Calculated properties

When the (1 1 8) facet of tetragonal Nb2W3Mo4 in I4/mmm, #139 is calculated with DFT (r2SCAN), the surface energy is 3.39 J/m2.
When orthorhombic Hf2ZrInN in Cmcm, #63 is calculated with DFT (r2SCAN), the magnetic moment is 0.00 μB/atom.
When the (0 1 0) facet of orthorhombic NbCoB3 in Cmcm, #63 is calculated with DFT (r2SCAN) (remark: on (010), next to Co), the barrier to splitting gaseous CH4 in r2SCAN is 0.933 eV, the barrier to splitting adsorbed CH4 in r2SCAN is 1.01 eV and the transition-state energy for splitting CH4 in r2SCAN is 0.93 eV.
When orthorhombic HfMoGe in Pnma, #62 is calculated with DFT (r2SCAN), the volume is 17.1 Å³/atom.
We ran r2SCAN+rVV10 on orthorhombic Y2TiN in Immm, #71 and found that its shear modulus is 50 GPa and its Young's modulus is 125 GPa.
When AgCu2AsSe4 in I-42m is calculated with r2SCAN+rVV10, the formation energy is -0.15 eV/atom.
When tetragonal BaAg2GeS4 in I-42m, #121 is calculated with DD-RSH-CAM with spin-orbit coupling, the calculated band gap is 2.17 eV. Experimentally, BaAg2GeS4 (I-42m) has a band gap of 2.02 eV (tetragonal).
When the (1 0 3) facet of tetragonal Gd5Pd2Sb in I4/mcm, #140 is calculated with DFT (r2SCAN), the surface energy is 0.96 J/m2.
When zircon-type lanthanum vanadate is calculated with DFT (r2SCAN), the hole self-trapping energy is 0.40 eV and the depth of the self-trapped hole's level is 0.99 eV.
When rhombohedral calcium titanate in R-3, #148 is calculated with r2SCAN+U, the volume is 12.1 Å³/atom. In the lab, CaTiO3 (Pnma) shows a volume of 11.18 Å³/atom (diffraction).
We ran r2SCAN with the RPA's correction on a neutral V_O center in monoclinic Cu3Mn3O8 in C2/m, #12 and found that its energy of a vacancy of O with the RPA's correction is 2.62 eV.
We ran r2SCAN+D4 on tetragonal Zr3Te2 in I4/mmm, #139 and found that its exfoliation energy is 19.7 meV/Å² and its exfoliation energy without the dispersion term is 8 meV/Å².
We ran DFT (r2SCAN) on trigonal BiSb2Te3 in P-3m1, #164 and found that its volume is 34.4 Å³/atom.
When Ge3Se4 in P212121 is calculated with r2SCAN+rVV10, the formation energy is -0.19 eV/atom.
We ran r2SCAN+DMFT at 600 K, paramagnetic on Ca3Ni2O7 in Cmc21 (double counting: following, kelvin: 600) and found that its paramagnet's largest lasting local moment along one axis by DMFT is 0.04 μB and its largest instantaneous local moment along one axis by DMFT is 1.18 μB.
We ran DFT (r2SCAN) on the (1 1 3) facet of tetragonal SrCu6Si2 in P4/mmm, #123 and found that its work function is 3.80 eV.
We ran r2SCAN, against HSE06's band edges on a H_i center in cubic Ca4Ta6O19 in I23, #197 and found that its defect's donor level, below the conduction-band bottom is 0.11 eV, its defect's deepest level, from the nearer band edge is 0.11 eV and its formation energy of interstitial H⁺ at the valence-band top, from H2 gas is -2.72 eV.
When the (10-17) facet of hexagonal Sc4TaN5 in P63/mmc, #194 is calculated with r2SCAN+rVV10, the surface energy is 2.81 J/m2.
When the (0 0 1) facet of orthorhombic RhIr2 in Immm, #71 is calculated with DFT (r2SCAN), the work function is 4.79 eV.
We ran DFT (r2SCAN) on the (211) surface of PbB2Se4 in I422 and found that its surface energy is 0.23 J/m2.
We ran DFT (r2SCAN) on orthorhombic Sr2HfS4 in Pbam, #55 and found that its shear modulus is 31 GPa and its Young's modulus is 80 GPa.
When ZrCuSi in Pnma is calculated with DFT (r2SCAN), the volume is 15.4 Å³/atom.
When the (1 1 0) facet of CsCl-type RuGa is calculated with r2SCAN+rVV10, the work function is 4.81 eV.
When monoclinic Ti16Sn8O47Se in Cm, #8 is calculated with r2SCANh, the calculated band gap with spin-orbit coupling is 1.77 eV, the density is 5.40 g/cm³ and the energy above competing phases is 98 meV/atom.